ordered In0.75Al0.25 in Cmmm, #65 by r2SCAN → lowest zone-centre optic mode frequency (negative when imaginary) -32.76 cm⁻¹
Li3N in Pm-3m, #221, uniaxial ε_[001] = +2%, ε⊥ = 0 by TPSS → theoretical band gap 0.79 eV; vs measured: unstrained Li3N (P6/mmm): band gap = 2.2 eV (300 K)
LaGaSe2 in R-3m, #166 by PBEsol → elastic modulus C13 30.38 GPa, elastic modulus C33 57.97 GPa, elastic modulus C44 29.14 GPa, ν_VRH 0.273, polycrystalline longitudinal elastic wave velocity vl 3.573 km/s, transverse elastic wave velocity in the polycrystal 1.995 km/s
RhNi2Zn3 in P4/mmm, #123 by HSE06 (remark: doubtful: it includes the strain energy of another functional's geometry) → ΔEf -0.37 eV atom⁻¹
chalcopyrite CuInTe2 by PBEsol+D3 → mean atomic volume 28.6 A^3/atom; vs measured: volume = 29.33 Å³/atom (diffraction)
ZnGaSn in Fmmm, #69 by HSE06 (remark: doubtful: it relaxed to a cell whose proportions differ from the given one's by over 8%) → ΔEf 0.13 eV atom⁻¹
V2Pd in P4/nmm, #129, at p = 6 GPa by PET-OMat-S (machine-learned potential) → lowest zone-centre optic mode frequency (negative when imaginary) 90.95 cm⁻¹
CaPdGe in P63/mmc by rev-vdW-DF2 → density of electronic states g(E) within roughly 0.2 eV on either side of the Fermi level 0.512 states/eV per atom
Li3Ag2AuAt6 in P31m by PBEsol → mean atomic volume 35.6 A^3/atom
ZrCo2BSi in I4mm, #107 by HSE06 → ΔEf -0.55 eV atom⁻¹
Y2Sc in Cmcm, #63, using the La2Sc cell parameters by r2SCAN (remark: doubtful) → bulk resistivity at room temperature 109.9 μΩ-cm
ordered Zn0.25Cd0.75O in Pm-3m, #221 by LDA → ΔEf -1.25 eV atom⁻¹
MgCuGa in P-62m by MS1 → ΔEf -0.20 eV atom⁻¹
1T-NbTe2 by rVV10 (remark: without LO-TO splitting) → top zone-centre optical mode 244 cm⁻¹; vs measured: NbTe2 (monoclinic distorted 1T, C2/m): highest zone-centre phonon = 254.1 cm⁻¹ (Raman spectroscopy)
PbSnSeTe in R3m by r2SCAN → ΔEf -0.45 eV atom⁻¹
SnSi5C6 in Pmm2, #25 by r2SCAN → ΔEf -0.13 eV atom⁻¹